InAlPAs [R3m, #160]; HSE06; computed smallest direct gap: 1.812 eV
Fe₂Ni₃ [C2/m, #12], (100) facet, 7.2 Å film; PBE; work function: 4.51 eV
rutile SnO2 [P42/mnm], (100) surface, 7.3 Å film; r2SCAN; mean distance to the nearest neighbour: 2.025 Å; distance between the film's outermost nuclei: 6.880 Å; shortest distance between two atoms: 2.004 Å
InGa₅Te₅Se [Cm, #8]; HSE06@PBE; computed band gap: 1.00 eV
famatinite-type Cu₃SbSe₄; PBE; lattice constant a: 5.729 Å; lattice constant c: 11.40 Å; density: 5.573 g/cm³; mean distance to the nearest neighbour: 2.451 Å; shortest distance between two atoms: 2.421 Å; vs observed: a = 5.661, c = 11.28 Å (diffraction), density 6 g/cm³ (298 K, pycnometric)
L12 LaPb₃; revPBE; formation energy: -0.41 eV per atom; vs observed: formation enthalpy -49.18 kcal/mol (AuCu3 type, 298 K, DTA)
HfTi3O8 [I-42m]; PBEsol; highest zone-centre vibration of the computed cell: 788.8 cm⁻¹
WC-type NbN [P-6m2]; PBE (remark: doubtful); density of states within about 0.4 eV of the Fermi level: 0.132 states/eV per atom
Ge2BiSb3Te8 [Pm]; r2SCAN (remark: doubtful: it includes the strain energy of another functional's geometry); formation energy: -0.10 eV per atom
GaAlBi₂ [P3m1, #156]; WC; computed band gap: 0.00 eV
SnPbGe₂Si₁₆ [Pm, #6]; PBE; energy of mixing from SnGeSi8 and PbGeSi8 in the R3m structure: 0.320 meV/atom
wurtzite gallium arsenide; HSE06@PBE; computed band gap: 1.23 eV; vs observed: GaAs (phase not stated): band gap 1.4 eV (direct, absorption edge)